Calculated properties

formula, space group, system, measured, theory, remark, result
B6N5P, R32, -, -, DFT-LDA, doubtful: it includes the strain energy of another functional's geometry, formation energy -1.05 eV/atom
CdTeMoO6, P-42_1m, -, band gap = 3.59 eV (tetragonal), optB88-vdW, -, calculated smallest direct gap 3.219 eV
Hf3ZrO8, Cmmm, -, -, optB88-vdW, -, mean electron effective mass 1.00 m_e
barium triselenide, P-42_1m, -, volume = 28.15 Å³/atom (diffraction), DFT-LDA, -, volume 26.1 Å³/atom
barium manganese trioxide, R3m, +4.5% equibiaxial strain in (0001), "unstrained BaMnO3 (P63/mmc): ordered moment = 1.31 μB (for Mn, 1.7 K, neutron powder diffraction)", HSE, -, largest spin moment on one atom 2.986 μB
ordered BaZr0.5Ti0.5O3, P4/mmm, -1% equibiaxial strain in (110), -, GGA-PBE, doubtful, hole mass (harmonic mean over directions) 1.347 m_e
epsilon-elemental iron, -, -, -, GGA-PBEsol, -, density of states within about 0.2 eV of the Fermi level 1.189 states/eV per atom
silicon(IV) oxide, C2/c, -, -, GGA-PBEsol, doubtful, hole mass (harmonic mean over directions) 2.570 m_e
Ti3CuAl2, P2/m, strained +2.25% in shear between [001] and [010], -, GGA-PBEsol, -, density of states within about 0.4 eV of the Fermi level 0.954 states/eV per atom; energy relative to the unstrained cell 1.546 meV/atom; shear stress 1.459 GPa
SnMo3Se8, Imm2, -, -, rev-vdW-DF2, -, density of states within about 0.4 eV of the Fermi level 0.269 states/eV per atom
Hf3Al3C5, P6_3/mmc, -2% equibiaxial strain in (0001), -, GGA-PBEsol, -, volume 11.4 Å³/atom
aluminium nitride, F-43m, -, "AlN (F-43m): highest zone-centre phonon = 646 cm⁻¹ (film, infrared spectroscopic ellipsometry)", AM05, without LO-TO splitting, highest zone-center phonon frequency 661 cm-1